GeSiO4 (C2221), (110) surface, 15.0 Å film by PBE0@PBE => calculated band gap E_g 6.94 eV
Cu2AgTeS3Cl (Cm) by r2SCAN0 => calculated band gap E_g 2.68 eV
corundum-type gallium(III) oxide by PBE0 => calculated band gap E_g 5.27 eV [observed: band gap 5.1 eV (α, corundum)]
RuNiSi2 (P21), (100) surface, 13.7 Å film by HSE06 => calculated band gap E_g 0.00 eV
rocksalt lithium iodide by PBEsol => calculated band gap E_g 4.31 eV [observed: band gap 6.4 eV]
alpha-lead monoxide (P4/nmm), atomically thin sheet, 1 monolayer by GLLB-SC => calculated band gap E_g 5.14 eV [observed: bulk PbO (litharge (α, tetragonal), P4/nmm): band gap 1.9 eV]
NiCu2 (Fm-3m), (111) surface plane, film thickness 15.9 Å by vdW-DF-cx => calculated band gap E_g 0.00 eV
B4 magnesia, (11-20) surface plane, film thickness 6.6 Å by HSE06+D3(BJ) => calculated band gap E_g 4.56 eV [observed: bulk MgO (Fm-3m): band gap 8.0 eV (probably optical gap)]
SrPbSi2O6 (P4/mmm) by PBE => calculated band gap E_g 1.71 eV
Al2SbAs (P-4m2) by PBE+D3 => calculated band gap E_g 0.71 eV
TiMoC2 (R-3m) by r2SCAN => calculated band gap E_g 0.00 eV
Ge4Se3Te (Cmc2_1), atomically thin sheet, 2-layer stack by rev-vdW-DF2 => calculated band gap E_g 0.71 eV